DFT results

When Sn13Pt4Ca7 (P4/m, No. 83) is calculated with r2SCAN meta-GGA, the average volume per atom is 25 Å^3/atom.
When orthorhombic monopotassium phosphate is calculated with r2SCAN meta-GGA, the average volume per atom is 12 Å^3/atom. When KH2PO4 (Fdd2) is measured, the volume is 11.85 Å³/atom (diffraction).
When Cs2Rb4ZnFeO5 (Cm) is calculated with r2SCAN+U, the average volume per atom is 23 Å^3/atom.
We ran r2SCAN+U on Tl2201 (Cmce, No. 64) and found that its average volume per atom is 16 Å^3/atom. In the lab, it shows a volume of 15.87 Å³/atom (diffraction).